First-principles data

Q: What does r2SCAN give for Mg3Pt (space group P63/mmc)?
A: The lattice constant a is 4.588 Å and the lattice constant c is 8.301 Å.
Experiment gives it a = 4.577, c = 8.322 Å (diffraction).

Q: What does HSE06 give for Co on B's site in cubic BAs (space group F-43m) (in its lowest form at each charge) (remark: not checked against measurements)?
A: The lowest principal value of the elastic dipole (positive if it expands the crystal) (charge 0) is 4.9 eV, the middle principal value of the elastic dipole (positive if it expands the crystal) (charge 0) is 13.7 eV and the highest principal value of the elastic dipole (positive if it expands the crystal) (charge 0) is 13.7 eV.

Q: What does ωB97M-V without VV10//ωB97X-D3(BJ) give for gaseous GeEtCl (name: chloro(ethyl)germanium)?
A: The dipole moment is 2.44 D.

Task: estimate the r2SCAN+rVV10 result for an inhibitor layer of aniline (bound by aniline → C6H6N* + H*, opening a bond of the surface) on 2×1 reconstruction of Si(100) with one NH2 and one H coadsorbed on each dimer and NH2 at the same end of every dimer in a row (surface cell area 1.18 nm²) (remark: this method missed its lab check on layers' densities and losses; this layer may not form).
Answer: saturation coverage (until sites run out or further molecules gain over 0.5 eV less than the first) 2.5 molecules per nm²

Q: What does harmonic transition-state theory on rev-vdW-DF2 give for adsorbed NH3 + adsorbed Cl → adsorbed NH2 + adsorbed HCl on Al-terminated Al3Ta(110) (remark: this method missed its lab check on barriers)?
A: The log10 of the backward rate constant in s⁻¹ (300 °C, per site at unit coverages) is 9.1.

Q: What does a collision-limit estimate on PBE0-D3(BJ) give for the gas-phase reaction ZrCl2(OH)2 → ZrCl2(OH) + OH (remark: not checked against measurements)?
A: The log10 of an upper bound on the high-pressure rate constant in s⁻¹ (200 °C) is -38.8, the log10 of an upper bound on the high-pressure rate constant in s⁻¹ (300 °C) is -29.1 and the log10 of an upper bound on the high-pressure rate constant in s⁻¹ (400 °C) is -22.2.

Q: What does r2SCAN+rVV10 give for the etch step (*NH)SiF3 + H2O(g) → *NH2 + SiF3(OH)(g) (H2O breaking the last Si-N back bond) on hydroxylated α-cristobalite SiO2(101) (4.9 OH/nm², single silanols) (cell area 1.63 nm²)?
A: The length of the new N-H bond in the product is 1.01 Å.

Task: estimate the LAK on r2SCAN geometries result for an O atom (bonded to 2 In and 2 Zn; 3.96 Å from the defect) at an O vacancy (charge 0; the missing O was bonded to 1 In, 2 Ga and 1 Zn; nearest metals Ga at 1.6 Å, In at 1.7 Å, Ga at 2.5 Å, Zn at 2.6 Å and In at 3.8 Å) in amorphous In-Ga-Zn oxide (In:Ga:Zn = 1:2:1) (remark: such values missed their lab check; a learned potential made the glass).
Answer: quadrupole coupling C_Q of ¹⁷O -1.97 MHz